First-principles data

Cu₃TaTi₂ (P3m1) (external pressure of 15 GPa) was studied in PBEsol, where its atomic volume equals 13.2 Å3/atom. C₂SiTa (P3m1) was studied in MACE-MPA-0 (machine-learned potential), where its atomic volume equals 12.6 Å3/atom. antiperovskite Cr₃GaN (Pm-3m) (+3% [111] uniaxial strain) was studied in PBEsol, where its density of electronic states g(E) within roughly 0.2 eV on either side of the Fermi level equals 1.027 states/eV per atom, its strain energy Es equals 7.048 meV/atom and its uniaxial stress σ (positive in tension) equals 7.056 GPa. Within r²SCAN, Ge2ZrSiO6 (Pmm2) is found to have a calculated Eg^dir of 2.668 eV. Hf₃Mo₃Sn₂ (R32) (under biaxial strain of +2.4% in the (11-20) plane) was studied in SevenNet-l3i5 (machine-learned potential), where its strain energy Es equals 12.21 meV/atom and its ⟨σ∥⟩ (tension positive) equals 4.227 GPa. HfN₂Nb (C2) was studied in AM05, where its density of electronic states g(E) within roughly 0.4 eV on either side of the Fermi level equals 0.330 states/eV per atom. Within PET-OMat-S (machine-learned potential), Ca2ZrFeO6 (Fm-3m) is found to have an atomic volume of 12.6 Å3/atom. Within r²SCAN, AlBNP (P3m1) is found to have a formation enthalpy of -0.87 eV/atom. Li3Cd (Fm-3m) was studied in LDA, where its atomic volume equals 16.3 Å3/atom. Within PBEsol+D3(BJ), Se (Pbam) (remark: doubtful: it relaxed to a cell whose proportions differ from the given one's by over 8%) is found to have an atomic volume of 21.1 Å3/atom. Experimentally, Se (P21/c) has a volume of 29.81 Å³/atom (299 K, diffraction). Within LDA, HfSSe (P2₁/m) (+1.6% [001] uniaxial strain) is found to have a lowest optical phonon frequency at Γ (imaginary shown as negative) of 56.75 cm⁻¹. A free-standing 2D crystal of Se₂W was studied in HSE06, where its calculated E_gap equals 2.01 eV. Al₂CNTi₄ (P-3m1) was studied in PBE, where its length of lattice vector a equals 3.036 Å, its c-axis length equals 13.68 Å, its density equals 4.131 g/cc, its mean NN distance equals 2.286 Å, its shortest C nearest-neighbour distance equals 2.102 Å and its maximum distance from C to its first-shell neighbors equals 2.102 Å. Experimentally, Ti2AlC0.5N0.5 (alloy, hexagonal, P63/mmc) has a density of 4.2 g/cm³ (polycrystal, experimental density). Within r²SCAN, BiKO₆Zr₂ (P4/mmm) is found to have a formation enthalpy of -2.79 eV/atom. AlO₃Y (I4/mcm) was studied in SevenNet-0 (machine-learned potential) (remark: without LO-TO splitting), where its maximum zone-center phonon frequency (no LO-TO splitting) equals 766 cm⁻¹. Within r²SCAN+SOC, ordered PtPdGe₀.₅Si₀.₅ (Cm) (remark: doubtful: it includes the strain energy of another functional's geometry) is found to have a formation enthalpy of -0.55 eV/atom. Within EAM (force field), Fe₉Ni (P-6m2) is found to have a lowest optical phonon frequency at Γ (imaginary shown as negative) of 29.75 cm⁻¹. Within SevenNet-0 (machine-learned potential), Hf3Nb3Al2C4 (P3m1) (at 2 GPa) is found to have an atomic volume of 14.4 Å3/atom. BiGeSb₃Te₇ (P3m1) (uniaxially strained by -2.4% along [1-100], zero transverse strain) was studied in rev-vdW-DF2 (remark: doubtful: the gap is so narrow that the bands may be crossed or inverted), where its calculated E_gap equals 0.06 eV. Within HSEsol, WMoS3Se (P3m1) is found to have a calculated Eg^dir of 2.231 eV. Within SevenNet-l3i5 (machine-learned potential), C₃GeSi₄ (P-43m) (-0.5% [111] uniaxial strain) is found to have a strain energy Es of 0.229 meV/atom and a uniaxial stress σ (positive in tension) of -1.111 GPa. matlockite-type BaBrF was studied in GW (G0W0 from PBE), where its calculated E_gap equals 7.29 eV. When it is measured, the optical gap is 7.6 eV (excitation spectrum threshold). AlBS₄Zn (I-4) was studied in LDA, where its formation enthalpy equals -0.87 eV/atom. HfZr3Ti2N6 (Amm2) (+3% biaxial strain in the (001) plane, other dimensions held) was studied in r²SCAN, where its mean NN distance equals 2.184 Å, its shortest N nearest-neighbour distance equals 2.128 Å and its maximum distance from N to its first-shell neighbors equals 2.373 Å.